Computed values

Y₂TeH₄ in R3̄m by vdW-DF-cx -> direction-averaged hole mass mh (harmonic mean) 0.126 mₑ, Hill shear modulus 58.50 GPa, aggregate Young's modulus Y (VRH) 141.0 GPa, C11 172.8 GPa, C12 39.95 GPa
hexagonal FeGe in P6/mmm, +3% biaxial strain in the (10-10) plane, other dimensions held by PBEsol -> calculated energy band gap 0.0 eV; vs experiment: unstrained FeGe (hexagonal kagome (CoSn type), P6/mmm): band gap = 0 eV (metallic, no gap)
BaCoPtP₂ (barium cobalt platinum phosphide) in I4̄m2 by LDA -> density of states within about 0.2 eV of the Fermi energy 0.777 states/eV per atom, spin polarisation near the Fermi level 1.02 %, maximum site-projected spin moment 0.550 Bohr magnetons
MgLu₂O₄ (magnesium lutetium oxide) in Imma by DD-RSH-CAM -> calculated smallest direct gap 6.831 eV
Be5SSe4 in R3m by PBEsol -> direction-averaged hole mass mh (harmonic mean) 0.390 mₑ, Hill shear modulus 55.96 GPa, aggregate Young's modulus Y (VRH) 136.9 GPa, C11 165.6 GPa, C12 45.75 GPa
Cs₂GeF₄Br₂ in I4/mmm by r2SCAN+SOC -> ΔHf -2.4 eV/atom
HfMoS₄ (hafnium molybdenum sulfide) in C2/c by SOGGA (remark: doubtful: it includes the strain energy of another functional's geometry) -> ΔHf -1.1 eV/atom
intermetallic WPd₂Ag in P4/mmm, -0.75% biaxial strain in the (001) plane by LDA -> density of states within about 0.2 eV of the Fermi energy 0.499 states/eV per atom, mean Fermi velocity ⟨vF⟩ 5.387 10⁵ m/s
Lu₃SeP₂ in Immm by PBEsol -> calculated density 8.930 g/cm3, average nearest-neighbor distance 2.697 Å, length of lattice vector a 3.869 Å, b lattice parameter 5.484 Å, cell length c 11.67 Å, mean distance between the lutetium site and the 6 closest atoms 2.744 Å
H₂AlI₅ in P1 by HSE06+D3 -> lowest optical phonon frequency at Γ (imaginary shown as negative) 16.89 1/cm
Ba₂GaNbO₆ (barium gallium niobium oxide) in Fm3̄m by PBEsol -> Hill shear modulus 90.54 GPa, aggregate Young's modulus Y (VRH) 230.0 GPa, Poisson's ratio (Voigt–Reuss–Hill average) 0.270, longitudinal sound speed in the polycrystalline material 6.479 km s⁻¹, shear sound speed (polycrystalline) 3.635 km s⁻¹
AuRhF₄ (gold rhodium fluoride) in Cmmm by r2SCAN+D3(BJ) (remark: without LO-TO splitting) -> highest Γ-point phonon frequency 515 1/cm
NaRbO₂ (sodium rubidium oxide) in Imm2 by LDA -> direction-averaged hole mass mh (harmonic mean) 4.410 mₑ
Ca₃NiAl₃Si₂ (calcium nickel aluminum silicide) in P6̄2m by PBEsol (remark: doubtful) -> density of states within about 0.2 eV of the Fermi energy 0.458 states/eV per atom
Zr₂Ge (zirconium germanide) in P4/nmm by HSE12s -> density of states within about 0.4 eV of the Fermi energy 0.606 states/eV per atom
TaNb2HfN4 in Pmm2 by WC -> density of states within about 0.2 eV of the Fermi energy 0.393 states/eV per atom
FeNi₂ZnN (iron nickel zinc nitride) in P4/mmm by SevenNet-l3i5 (machine-learned potential) -> Hill shear modulus 63.71 GPa, aggregate Young's modulus Y (VRH) 173.0 GPa, C11 325.4 GPa, C12 123.3 GPa, C13 123.5 GPa, C33 447.5 GPa
cubic CaTiO₃ by AFQMC -> average volume per atom 11 Å^3/atom; vs experiment: CaTiO3 (Pnma): volume = 11.18 Å³/atom (diffraction)
FrPtH₂ (francium platinum hydride) in Cmcm by PBEsol (remark: without LO-TO splitting) -> highest Γ-point phonon frequency 1613 1/cm
B31 NiSi, +4.5% biaxial strain in the (001) plane, other dimensions held by PET-OMat-S (machine-learned potential) -> E(ε) − E(0) 51.53 meV per atom, mean biaxial stress (tension positive) 13.53 GPa
YFClI in R3m by HSE06+D3(BJ) -> lowest optical phonon frequency at Γ (imaginary shown as negative) 91.85 1/cm
intermetallic HfPd₂Au in Fmmm by HSE06 -> density of states within about 0.4 eV of the Fermi energy 0.251 states/eV per atom
HfZrSi₂O₈ in I4̄m2 by r2SCAN+D3(BJ)-ATM -> ΔHf -3.5 eV/atom
Ir6Ge2Si in P-6 by MACE-MPA-0 (machine-learned potential) -> average volume per atom 15 Å^3/atom
intermetallic AgNi₂Ga in P4/mmm by r2SCAN (remark: without LO-TO splitting) -> highest Γ-point phonon frequency 253 1/cm
intermetallic MgLaSn in I4/mmm by SCAN (remark: doubtful: it includes the strain energy of another functional's geometry) -> ΔHf -0.7 eV/atom
Al₄N₂PAs in P3m1, on the lattice of Ga4N2PAs by r2SCAN -> average nearest-neighbor distance 2.081 Å, mean radius of the first coordination shell around the aluminum site 2.153 Å
intermetallic Ru₂Al₃ in I4/mmm, +1.12% shear strain between [100] and [001] by PET-MAD-S 1.6 (machine-learned potential) (remark: without LO-TO splitting) -> highest Γ-point phonon frequency 410 1/cm
VFeF₆ (vanadium iron fluoride) in R3̄, +2% biaxial strain in the (0001) plane by MS-PBEl -> total magnetic moment per atom 0.4 μ_B/atom
Y₃InO (yttrium indium oxide) in Pm3̄m by HSE12s -> calculated energy band gap 0.0 eV
Cu3Y2AlO6 in C2/m by r2SCAN -> direction-averaged hole mass mh (harmonic mean) 2.543 mₑ
MgH4O2Cl2 in C2/m by HSE06 -> calculated energy band gap 6.8 eV